Computed values

Compound; Symmetry; Method; Result; experimental value
body-centered cubic W; -; DFT-PBEsol; "single-crystal elastic constant C44 152.8 GPa; Poisson's ratio (Voigt–Reuss–Hill average) 0.290; isotropic aggregate V_P 5.249 km s⁻¹; aggregate shear-wave velocity V_S 2.856 km s⁻¹; elastic Debye temperature θ_D 378.8 K"; C44 = 161 GPa (single crystal, 293 K), Poisson's ratio = 0.27 (polycrystal, 298 K, typical value, isotropic), longitudinal speed of sound = 5.41 km/s (bulk (plate) velocity, drawn), transverse speed of sound = 2.89 km/s (polycrystal, 295 K), Debye temperature = 400 K (bcc)
TiTaCN; P4/mmm; PET-MAD-S 1.6 (machine-learned potential); "single-crystal elastic constant C44 135.5 GPa; Poisson's ratio (Voigt–Reuss–Hill average) 0.231; isotropic aggregate V_P 6.944 km s⁻¹; aggregate shear-wave velocity V_S 4.110 km s⁻¹; elastic Debye temperature θ_D 621.2 K"; -
Hf4Al2CN; P-3m1; PET-MAD-S 1.6 (machine-learned potential); single-crystal elastic constant C44 122.8 GPa; -
Cu3In2GaSe6; P-4m2; SevenNet-0 (machine-learned potential); "single-crystal elastic constant C44 20.25 GPa; Poisson's ratio (Voigt–Reuss–Hill average) 0.358; isotropic aggregate V_P 3.671 km s⁻¹; aggregate shear-wave velocity V_S 1.724 km s⁻¹; elastic Debye temperature θ_D 199.0 K"; -